crystal, space group, system, theory, atomic volume [Å3/atom], experiment
tetragonal Cu2PdTi2, No. 129, -, r²SCAN, 14.2, -
hexagonal GaS, -, -, r2SCAN+rVV10, 21.6, volume = 21.57 Å³/atom (diffraction)
monoclinic BiO2, No. 15, no spin, r²SCAN, 14.3, BiO2 (C2/c): volume = 13.98 Å³/atom (diffraction)
Ga, Cmce, no spin, r2SCAN+rVV10, 18.9, Ga (Cmce): volume = 19.59 Å³/atom (diffraction)
orthorhombic Nb2AgSe4, No. 62, -, r²SCAN, 22.7, -
CaIn3, Pm-3m, -, r2SCAN+rVV10, 25.1, -
monoclinic Mg3TiO8B2, No. 11, -, r²SCAN, 9.8, -
triclinic BiSn16Cd8Be8P31, No. 1, -, r2SCANh, 22.7, -
monoclinic InIBr, No. 5, -, r2SCAN+rVV10, 39.8, -
BaAs2P, C2, -, r2SCAN+rVV10, 26.4, -
carlinite (Tl2S), -, -, r2SCAN+rVV10, 28.9, volume = 28.71 Å³/atom (diffraction)
orthorhombic TlNi2Pr2, No. 65, -, r²SCAN, 22.7, -
tetragonal Ti3ZrPb4O12, No. 107, -, r²SCAN, 13.4, -
NiPd3S4, P42/m, -, r²SCAN, 16.7, -
monoclinic Ga3Y5, No. 15, no spin, r²SCAN, 26.2, Ga3Y5 (P4/ncc): volume = 25.85 Å³/atom (diffraction)
tetragonal ZnRb2GeTe4, No. 121, -, HSE06, 35.3, -